1. bcc molybdenum: r²SCAN, Reuss's bound at 300 K bulk modulus 267 GPa [experiment: bulk modulus = 273 GPa (bcc, 298 K)]
2. rutile ZnF2 (P42/mnm): HSEsol (remark: the highest polar mode's) TO phonon at Γ 391 cm⁻¹
3. cubic HoRh (Pm3̄m, No. 221): revPBE (remark: 4f moments left out) net moment 0.00 μB per atom
4. K3Nb2AsSe11 (Cc): r²SCAN0 calculated band gap 2.88 eV
5. triclinic Tl₄Nb₂S₁₁ (P1̄, No. 2), using the r2SCAN-rVV10 relaxed structure: an optimally tuned hybrid with spin-orbit coupling calculated band gap 1.98 eV
6. wolframite-type MgWO4 (P2/c): r2SCAN electronic permittivity 4.10
7. CuN3 (I41/a): r2SCAN volume 12.6 Å³ per atom
8. Ti₂CS MAX phase: OFR2 isotropic shear modulus 140 GPa, isotropic Young's modulus 338 GPa, isotropic Poisson's ratio 0.206, elastic constant C11 351 GPa, elastic constant C12 104 GPa, elastic constant C13 111 GPa [experiment: shear modulus = 125 GPa (hexagonal 211 MAX phase, ceramic, 300 K, ultrasonic echo-pulse), Young's modulus = 292 GPa (hexagonal MAX phase, polycrystal, 298 K, sound velocities), Poisson's ratio = 0.16 (ultrasonic pulse-echo sound velocities)]